Within r2SCAN+rVV10, RbFeTe2 in I-4m2 is found to have a volume of 32.9 Å3/atom.
Within DFT (PBE), TaCoP in Pnma (no spin) is found to have a volume of 12.7 Å3/atom.
Within DFT (r2SCAN), HfOs2 in Fd-3m is found to have a volume of 16.6 Å3/atom.
Cs2Hg3Te4 in P42/mcm (no spin) was studied in r2SCAN+rVV10, where its volume equals 37.4 Å3/atom.
(PF3)(P2O2F4) in P1 was studied in r2SCAN+D4, where its volume equals 15.9 Å3/atom.
Within hybrid DFT (HSE06), HfTa2O7 in P21 (no spin) is found to have a volume of 12.6 Å3/atom.
CsB2F7 in C2 was studied in DFT (r2SCAN), where its volume equals 18.7 Å3/atom.
Within r2SCAN+rVV10, BrF in P21 is found to have a volume of 20.1 Å3/atom.
MgTiO in P3m1 was studied in r2SCAN+rVV10, where its volume equals 12.3 Å3/atom.
CsMn2Cl6 in P-1 was studied in r2SCAN+rVV10, where its volume equals 26.4 Å3/atom.
ordered CaSe0.25S0.75 in Pm-3m was studied in r2SCAN+rVV10, where its volume equals 23.6 Å3/atom.
rock-salt lanthanum monotelluride was studied in DFT (PBE), where its volume equals 34.1 Å3/atom. In the lab, it shows a volume of 32.91 Å³/atom (diffraction).
TiNiAs in F-43m was studied in DFT (r2SCAN), where its volume equals 14.9 Å3/atom.
Ba3Y4O9 in R32 was studied in DFT (r2SCAN), where its volume equals 17.1 Å3/atom.
CdAl2GeN4 in I-4 was studied in r2SCANh, where its volume equals 11.6 Å3/atom.
AgBiOSe in P4/nmm was studied in vdW-DF-cx, where its volume equals 18.6 Å3/atom.